First-principles data

cubic SrF2 (Fm-3m), (110) surface, 10.2 Å film by PBE → ionization energy 6.4 eV; vs experiment: SrF2 (Fm-3m): ionisation energy 10.96 eV (printed as work function, counted from valence band top)
ordered Hf$_{0.5}$Zr$_{0.5}$O$_2$ (No. 59), (010) face, 8.9 Å thick by PBE0@PBE → ionization energy 6.6 eV
rock-salt AgCl (No. 225), (001) face, 10.9 Å thick by PBEsol → ionization energy 5.4 eV; vs experiment: AgCl (Fm-3m): ionisation energy 6 eV (photoemission threshold)
Mg4TeSe3 (R3m), (11-20) surface, 10.8 Å film by HSE06 → ionization energy 6.2 eV
LaNaO$_2$, (110)-oriented slab, ~8 Å thick, outermost La replaced by Lu by PBE → ionization energy 4.3 eV
GeSi$_2$ (No. 12), (100) face, film thickness: 5.8 Å, termination: H by PBEsol → ionization energy 4.8 eV
Zn$_2$CaSb$_2$ (No. 164), (11$\bar{2}$0) face, 6.6 Å thick by LDA → ionization energy 4.2 eV
wurtzite MgTe, (10$\bar{1}$0) face, 4.0 Å thick by PBE+D3(BJ) → ionization energy 5.6 eV
ordered Hf$_{0.5}$Zr$_{0.5}$SSe (No. 8), ultrathin sheet, 2 monolayers by r2SCAN (remark: doubtful) → ionization energy 6.2 eV
beta-GaSe (No. 194), ultrathin sheet, 4 monolayers by HSE06@PBE → ionization energy 5.6 eV; vs experiment: GaSe (P-6m2): ionisation energy 5.4 eV (ultraviolet photoemission in ultrahigh vacuum)
CrLi$_2$F$_6$ (No. 136), (100) face, 4.6 Å thick by PBEsol → ionization energy 7.6 eV
rutile GeO2 (P42/mnm), (110) surface, 12.5 Å film by revPBE+D3(BJ) → ionization energy 7.8 eV
Sn$_2$CGe (No. 156), (11$\bar{2}$0) face, 7.9 Å thick by LDA → ionization energy 4.6 eV
cubic SnMg$_2$, (110) face, 9.5 Å thick by PBEsol → ionization energy 3.8 eV
Zn3STe2 (I-4m2), (100) surface, 6.3 Å film by HSE06 → ionization energy 5.8 eV
VTaO$_5$ (No. 11), (010) face, 7.4 Å thick by PBEsol → ionization energy 6.6 eV
PtSSe (No. 11), ultrathin sheet, 1L by PBE+rVV10L → ionization energy 5.9 eV
Bi$_3$SbS$_2$Te$_4$, ultrathin sheet by PBE (remark: doubtful) → ionization energy 5.0 eV
Al$_2$CO (No. 46), (010) face, 7.8 Å thick by PBE → ionization energy 4.2 eV
ordered W$_{0.5}$Mo$_{0.5}$SSe, Bi-for-Se substitution ($\mathrm{Bi_{Se}}$) (next to 1 Mo and 2 W) in a sheet, 1/12 substitution by r²SCAN+rVV10 (remark: doubtful) → ionization energy 6.0 eV
GaAl$_5$As$_6$ (No. 157), (10$\bar{1}$0) face, 6.1 Å thick by HSE06@PBE → ionization energy 5.8 eV
zinc-blende GaP (No. 216), (110) face, 11.5 Å thick by PBEsol → ionization energy 5.3 eV; vs experiment: ionisation energy 5.98 eV (single crystal, (110) face, 1x1 surface)
ordered WS$_{0.5}$Se$_{1.5}$ (No. 10), ultrathin sheet, 1L by HSE06@PBE (remark: doubtful) → ionization energy 5.2 eV
ordered InAlSe$_{1.5}$Te$_{1.5}$, neutral antisite Te on the Se sublattice ($\mathrm{Te_{Se}}$) (next to 1 Al and 2 In) in a sheet, cell size N$_{atoms}$ = 20 by PBE (remark: doubtful) → ionization energy 5.3 eV
ordered In$_{0.4}$Ga$_{0.2}$Al$_{0.4}$As (No. 160), (11$\bar{2}$0) face, 6.2 Å thick by PBEsol → ionization energy 5.1 eV
TiAg$_2$BaSe$_4$ (No. 23), (001) face, 12.6 Å thick by LDA → ionization energy 5.3 eV
CaRb$_2$H$_4$, (001)-oriented slab, ≈15-Å-thick layer by PBEsol → ionization energy 4.0 eV
MgCaO$_4$ (No. 14), (001) face, 10.3 Å thick by LDA → ionization energy 4.9 eV
CdHgTe2 (P3m1), (11-20) surface, 9.2 Å film by PBEsol → ionization energy 5.2 eV
GeCrTe$_3$ (No. 148), ultrathin sheet, 2 monolayers by LDA → ionization energy 5.2 eV
c-BN, (110) face, 11.5 Å thick by r2SCAN → ionization energy 6.9 eV
hexagonal Na$_3$P, (0001) face, 8.8 Å thick by LDA → ionization energy 2.5 eV